First-principles data

* tetradymite-type Sb₂SeTe₂ in R-3m: HSE06 theoretical band gap 0.21 eV; vs experiment: band gap = 0.34 eV (296 K, optical transmission)
* alpha-BeH2 in Ibam: HSE06 theoretical band gap 6.72 eV
* tetragonal BeS₂Zn in I-42d: HSE06 theoretical band gap 4.14 eV
* rhombohedral AsSb₂Te in R-3m: r²SCAN+rVV10 theoretical band gap 0.00 eV